LaHf3N4 (P63/mmc, No. 194); r2SCAN meta-GGA; density: 11.73 g/cm³; energy above competing phases: 43 meV/atom; cohesive energy: 7.09 eV/atom; states at Fermi level: 0.30 per eV per atom
quadruple perovskite LaCu3Cr4O12; r2SCAN+U; share of the heat-carrying phonons' scattering that is by four-phonon collisions at 300 K by the Boltzmann equation in r2SCAN+U: 2.4 %
Ca2NiSi (R3m, No. 160); r2SCAN meta-GGA; ratio of the second-greatest to the greatest of the three principal plasma energies: 1; share of sunlight that a flat surface absorbs: 39 %; transmittance of daylight through a film 10 nm thick: 51 %; plasmonic quality −ε1/ε2 at 633 nm: 0.52; reflectance at 633 nm: 54 %; contrast of the reflectance between polarisations at 633 nm: 8 points
Mg8Mn3O11 (R-3m, No. 166), temperature: 300, mass of: Mn, mass: 24.3; Boltzmann equation in r2SCAN+U, with Mn's mass set to 24.3 (remark: without scattering by spins); mean lattice thermal conductivity at 300 K by the Boltzmann equation in r2SCAN+U, with one element's mass changed: 21.85 W/(m K); lattice thermal conductivity in its best direction at 300 K by the Boltzmann equation in r2SCAN+U, with one element's mass changed: 22.63 W/(m K); lattice thermal conductivity in its worst direction at 300 K by the Boltzmann equation in r2SCAN+U, with one element's mass changed: 20.29 W/(m K); ratio of the best direction's lattice thermal conductivity to the worst's at 300 K by the Boltzmann equation in r2SCAN+U, with one element's mass changed: 1.12; mean lattice thermal conductivity with one isotope of each element at 300 K by the Boltzmann equation in r2SCAN+U, with one element's mass changed: 22.99 W/(m K); lattice thermal conductivity along a at 300 K by the Boltzmann equation in r2SCAN+U, with one element's mass changed: 22.63 W/(m K)
LuYO2(O2) (Cm); HSE06 hybrid DFT; lattice thermal conductivity in its best direction at 300 K by the Boltzmann equation in HSE06: 16.33 W/(m K)
Li2MgSiS4 (Pmn21, No. 31), temperature: 300, mass of: Li, mass: 108.0; Boltzmann equation in r2SCAN+rVV10, with Li's mass set to 108; share of the lattice thermal conductivity that is tunnelling between modes at 300 K by the Boltzmann equation in r2SCAN, with one element's mass changed: 3.36 %; share of the heat-carrying phonons' scattering that is by four-phonon collisions at 300 K by the Boltzmann equation in r2SCAN, with one element's mass changed: 10.5 %; free path beyond which half of the heat is carried at 300 K by the Boltzmann equation in r2SCAN, with one element's mass changed: 110.5 nm; lattice thermal conductivity along a at 300 K by the Boltzmann equation in r2SCAN, with one element's mass changed: 4.87 W/(m K); lattice thermal conductivity along b at 300 K by the Boltzmann equation in r2SCAN, with one element's mass changed: 3.18 W/(m K); lattice thermal conductivity along c at 300 K by the Boltzmann equation in r2SCAN, with one element's mass changed: 4.43 W/(m K)
In3GaAs4 (P-43m, No. 215); r2SCAN+rVV10; calculated band gap: 0.00 eV; vs observed: In3GaAs4 (alloy, F-43m): band gap = 0.57 eV (13 K, photoluminescence)
Ba2CuGa (R3m, No. 160); r2SCAN meta-GGA; mean ε2 of the transitions between bands from 800 to 2500 nm: 35.2; mean absorption of a small sphere in water from 700 to 1350 nm: 6.3 μm² per μm³; mean absorption of a small sphere in water from 400 to 700 nm: 44.7 μm² per μm³